Calculated properties

When a 2D slab of SnPtS2Se2 is calculated with HSEsol, the calculated E_gap is 1.7 eV. When Bi2OSeCl2 [P-4m2, No. 115] (on the lattice of Bi2OSCl2) is calculated with PBEsol, the calculated E_gap is 0.8 eV. We ran WC on CoCu3 [P-6m2, No. 187] and found that its calculated E_gap is 0.0 eV. We ran PBE on Ga3Ni2 [P-3m1, No. 164] (on the lattice of Al3Ni2) and found that its calculated E_gap is 0.0 eV. When In3B2As5 [R3m] is calculated with PBE, the calculated E_gap is 0.0 eV. When ordered Sn0.75Si0.25O2 [R-3, No. 148] (+3% uniaxial strain along [11-20]) is calculated with LDA, the calculated E_gap is 1.1 eV. We ran revPBE on NiAl2 [P21/m] and found that its calculated E_gap is 0.0 eV. We ran PBEsol on NbV [Cmmm, No. 65] (+2.25% shear strain between [100] and [001]) and found that its calculated E_gap is 0.0 eV. When Li2TaNbO6 [R3, No. 146] is calculated with PBEsol0, the calculated E_gap is 5.7 eV. When FeCoNi2 [R-3m, No. 166] is calculated with r2SCAN, the calculated E_gap is 0.0 eV. When Te2V2O9 [Fdd2] (-1.5% biaxial strain in the (001) plane) is calculated with PBEsol, the calculated E_gap is 2.1 eV. Experiment gives unstrained Te2V2O9 (Fdd2) a band gap of 2.0 eV (single crystal, absorption edge). When CuAu-ordered GaAs0.5P0.5 is calculated with PBE0, the calculated E_gap is 2.4 eV. In experiments on GaAs0.5P0.5 (alloy, F-43m), the band gap is 2.0 eV (300 K). We ran mBJ on ordered Cd0.5Zn0.5S [P-4m2, No. 115] and found that its calculated E_gap is 3.0 eV. When MgCd2ZnTe4 [Pmmm, No. 47] (at 3 GPa) is calculated with HSE06, the calculated E_gap is 0.0 eV. When NaAs [P4/mmm, No. 123] is calculated with PBEsol, the calculated E_gap is 0.0 eV. When Y2ScTaO7 [Cmmm, No. 65] is calculated with HSEsol, the calculated E_gap is 4.6 eV. We ran HSE06 on rock-salt calcium telluride and found that its calculated E_gap is 2.3 eV. In the lab, it shows an optical gap of 4.1 eV. We ran PBE on PbF2 (lead fluoride) [Fm-3m, No. 225] (+2.4% biaxial strain in the (001) plane, other dimensions held) and found that its calculated E_gap is 4.3 eV. As measured, unstrained PbF2 (Fm-3m) has a band gap of 5.84 eV (298 K, reflectance). When Ga3AlAs3Sb [Cm, No. 8] is calculated with r2SCAN, the calculated E_gap is 0.8 eV. When Ga3P2As [I-4m2, No. 119] (on the lattice of In3P2As) is calculated with PBE+D4, the calculated E_gap is 0.0 eV. We ran HSE06 on KLaHf2O6 [Amm2] and found that its calculated E_gap is 5.1 eV. When In2BSbAs2 [Imm2, No. 44] is calculated with HSE06, the calculated E_gap is 0.9 eV. We ran r2SCAN on TiVGe4 [F222] (+1% uniaxial strain along [010]) and found that its calculated E_gap is 0.0 eV. When rock-salt silver fluoride (-2.4% uniaxial strain along [001]) is calculated with optB88-vdW, the calculated E_gap is 0.0 eV. In the lab, unstrained AgF (rocksalt, Fm-3m) shows a band gap of 2.8 eV (indirect). When scheelite-type NaO4I [I41/a, No. 88] is calculated with PBE0@PBE, the calculated E_gap is 4.7 eV. We ran revTPSS on Ru3Cu4Al3 [Pm, No. 6] (at 2.5 GPa) and found that its calculated E_gap is 0.0 eV. When ordered Zn0.75Mg0.25O [Cm, No. 8] is calculated with LDA, the calculated E_gap is 0.0 eV. In the lab, Zn0.75Mg0.25O (alloy, wurtzite, P63mc) shows a band gap of 3.8 eV (film, 300 K, optical absorption). We ran vdW-DF-cx on ZnSiPAs [R3m, No. 160] and found that its calculated E_gap is 0.0 eV. We ran PBEsol on Na2CaSnO4 [C2/m, No. 12] (+1.6% biaxial strain in the (010) plane) and found that its calculated E_gap is 2.0 eV. We ran PBE0@PBE on rutile tin dioxide and found that its calculated E_gap is 3.7 eV. In the lab, it shows a band gap of 3.6 eV (n-type). We ran PBE on In3GaN4 [P3m1] (+1% biaxial strain in the (0001) plane, other dimensions held) and found that its calculated E_gap is 0.0 eV. We ran PBE+D3(BJ) on TiW2MoS8 [P3m1, No. 156] (-3% uniaxial strain along [11-20]) and found that its calculated E_gap is 0.0 eV.